Simulation summary

We ran RPBE on cubic scandium nitride (+1% [001] uniaxial strain) and found that its volume is 11.8 Å³/atom. Experimentally, unstrained ScN (Fm-3m) has a volume of 11.39 Å³/atom (diffraction).
We ran GW (G₀W₀@PBE) on LaYAl2O6 (lanthanum yttrium aluminum oxide) (#164) and found that its calculated smallest direct gap is 5.506 eV.
We ran LAK on Zr2TiGeO8 (Cm) and found that its electron effective mass is 1.63 m_e.
When AlB3Sb2P2 (#25) is calculated with LDA, the calculated band gap is 0.00 eV.
We ran PBEsol on NaVOSe (#25) and found that its magnetic moment is 0.50 μB/atom.
We ran SevenNet-l3i5 (machine-learned potential) on InAlN2 (indium aluminum nitride) (#156) and found that its formation energy is -0.58 eV/atom.
When Pb2CuO3 (lead copper oxide) (#71) is calculated with LAK, the density of states within about 0.2 eV of the Fermi level is 0.130 states/eV per atom.
We ran HSE06 on TlGaSSe (#187) and found that its calculated smallest direct gap is 0.644 eV.
When CoVN2 (cobalt vanadium nitride) (#166) is calculated with PBE, the magnetic moment is 0.43 μB/atom.
We ran PBEsol on W3MoSi8 (tungsten molybdenum silicide) (#12) (+1.5% [010] uniaxial strain) and found that its lattice constant a is 12.35 Å, its lattice constant b is 3.248 Å, its lattice constant c is 8.430 Å, its density is 8.951 g/cm³, its mean distance to the nearest neighbour is 2.588 Å and its shortest distance from Si to its first shell of neighbours is 2.573 Å.
We ran PBE+D3(BJ) on In3Se2S (#8) and found that its lattice constant a is 20.07 Å, its lattice constant b is 3.985 Å, its lattice constant c is 9.469 Å, its density is 5.216 g/cm³, its mean distance to the nearest neighbour is 2.599 Å and its β of the conventional cell is 116.0 °.
When Zr2SnPtS8 (C2/m) (+1.2% biaxial strain in the (100) plane) is calculated with GFN1-xTB (tight binding) (remark: doubtful: the gap is so narrow that the bands may be inverted), the hole mass (harmonic mean over directions) is 0.782 m_e.
When SiO2 (P6222) is calculated with SevenNet-0+D3(BJ) (machine-learned potential), the energy relative to the P1 structure is -50.92 meV/atom.
We ran PBEsol on BaPbSn2O6 (barium lead tin oxide) (#38) ((100)-plane biaxial strain: -4.5%, cell clamped out of plane) and found that its energy relative to the unstrained cell is 71.71 meV/atom and its mean in-plane stress, positive in tension is -20.94 GPa.
When calcium metatantalate (#136) (under biaxial strain of +1.6% in the (100) plane) is calculated with revPBE, the calculated band gap is 2.51 eV. When unstrained CaTa2O6 (phase not stated) is measured, the band gap is 4.0 eV.
We ran PBEsol on aluminum tantalate (#36) (shear strain of +2.25% between the [001] and [010] directions) (remark: doubtful) and found that its hole mass (harmonic mean over directions) is 1.258 m_e.